Calculated properties

formula & space group & case & experiment & functional & calculated VBM–CBM gap [eV] \\
\hline
monoclinic KScIr$_2$O$_6$ & C2/m & - & - & HSE06 hybrid DFT & 1.4 \\
tetragonal caesium tetrafluoroborate & I4$_1$/amd & - & - & r2SCAN0 & 11.5 \\
orthorhombic BaCaCdSb$_2$ & Cmc2$_1$ & start: r²SCAN & - & GW (G0W0 from r2SCAN) & 1.1 \\
orthorhombic palladium tetrafluoride & Pna2$_1$ & - & - & HSE06 hybrid DFT & 3.0 \\
monoclinic K$_2$AgVCl$_6$ & C2/m & - & - & HSE06 hybrid DFT & 2.6 \\
orthorhombic LaTiN$_2$F & Imm2 & - & - & r2SCANh & 2.0 \\
chalcopyrite magnesium silicon arsenide & - & - & band gap = 1.83 eV & HSEsol & 1.7 \\
α-magnesium sesquicarbide & - & - & - & HSEsol & 2.4 \\
PbTiTeO6 & P312 & - & - & HSE06 hybrid DFT & 2.8 \\
tetragonal ScNiGe & I4/mmm & - & - & DFT (PBE) & 0.0 \\
cubic magnesium sulphide & F$\bar{4}$3m & - & - & HSE06 hybrid DFT & 4.6 \\
monoclinic sodium antimony disulfide & Cc & - & NaSbS2 (C2/c): optical gap = 1.73 eV (at room temperature, by diffuse reflectance, on a powder) & r2SCAN+rVV10 & 1.3 \\
rhombohedral NaMn(CN)$_3$ & R$\bar{3}$ & - & - & r2SCAN meta-GGA & 0.4 \\
triclinic TlLu$_2$SCl$_5$ & P$\bar{1}$ & - & - & DFT (PBE) & 3.9 \\
orthorhombic CdClF & Pmn2$_1$ & - & - & r2SCAN meta-GGA & 3.2 \\
hexagonal SrZnOSe & P6$_3$mc & - & - & HSE06 hybrid DFT & 3.2 \\
KSr2Ta3O10 & P4/mmm & - & - & HSE06 hybrid DFT & 3.6 \\
rhombohedral Ba$_2$Cd$_{17}$ & R$\bar{3}$m & - & - & r2SCAN meta-GGA & 0.0 \\
tetragonal cesium tetrabromopalladate(II) & P4$_2$/mnm & - & - & HSE06 hybrid DFT & 2.7 \\
cubic La$_4$Mn$_3$O$_{12}$ & Im$\bar{3}$m & - & - & r2SCAN meta-GGA & 0.7 \\
monoclinic B$_3$SeS$_4$ & P2$_1$/m & - & - & DD-r2SCANH with spin-orbit coupling & 2.9 \\
cubic cesium vanadium trichloride & Pm$\bar{3}$m & - & - & r2SCAN+rVV10 & 2.1 \\
NO2Br & Pnma & - & - & HSE06+D3 & 4.1 \\
RbSnP & P63mc & - & - & HSEsol & 1.3 \\
cubic LaMgCuAg & F$\bar{4}$3m & - & - & r2SCAN meta-GGA & 0.0 \\
Sr2NF & R-3m & - & - & r2SCAN meta-GGA & 1.9 \\
orthorhombic Sc$_2$NiH$_9$ & Immm & - & - & r2SCAN meta-GGA & 0.0 \\
monoclinic Tl$_2$ZrSe$_3$ & P2$_1$/m & - & - & r2SCAN+rVV10 & 0.6 \\
trigonal CdFeTeO$_6$ & P312 & - & - & r2SCAN+U & 0.5 \\
monoclinic Bi$_2$InS$_4$Cl & C2/m & - & - & HSE06 hybrid DFT & 2.3 \\
trigonal Na$_3$Sn$_2$NbN$_4$ & P$\bar{3}$m1 & - & - & HSE06 hybrid DFT & 1.9 \\
orthorhombic indium(I) chloride & Pnma & - & - & DD-r2SCANH with spin-orbit coupling & 2.1 \\